crystal & space group & case & observed & method & calculated band gap E$_{g}$ [eV] \\
\hline
Hg2 La1 & P6/mmm & -3% biaxial strain in the (0001) plane, other dimensions held & - & revPBE & 0.00 \\
Mn1 Pt4 & I4/mmm & - & - & PBEsol & 0.00 \\
FeSi-type OsSi & P213 & - & band gap = 0.34 eV (cubic) & HSE06 & 1.18 \\
Ag1 K1 O4 Y2 & C2/m & -0.8% biaxial strain in the (010) plane & - & HSE06@PBE & 3.68 \\
Al1 As3 P1 Sb3 & Pm & - & - & HSE06 & 0.00 \\
ordered Bi$_{2}$Se$_{1.5}$Te$_{1.5}$ & - & two-dimensional crystal & - & PBE+D4 & 0.86 \\
indium monosulfide & F-43m & - & InS (Pnnm): band gap = 1.9 eV (single crystal, 300 K, optical measurements) & r2SCAN+rVV10 & 0.00 \\
barium monogermanide & Cmcm & - & - & r²SCAN & 0.00 \\